Ni2PdRuSi4 (Pm), under uniaxial strain of +2.25% in the [010] direction | DFT-PBEsol | longest Ni bond length in the first coordination shell 2.451 angstrom | average lateral strain -0.747 %
Pd5PtFeMn (Pmmm) | DFT-PBE | net magnetization 1.10 μB/atom
NaNO3 (R32), shear strain of +2.25% between the [1-100] and [0001] directions | DFT-PBE | frequency of the lowest Γ-point optical mode (negative values denote imaginary frequencies) 45.41 cm⁻¹ | average high-frequency dielectric constant 2.200 | zero-frequency electronic refractive index (directional average) 1.483; vs experimental value: unstrained NaNO3 (nitratine, R-3c): refractive index 1.5 (at 589 nm, mean refractive index)
Ge (Cmcm) | PET-OMAD-S (machine-learned potential) | mean atomic volume 24.7 Å^3/atom; vs experimental value: Ge (Fd-3m): volume 22.63 Å³/atom (diffraction)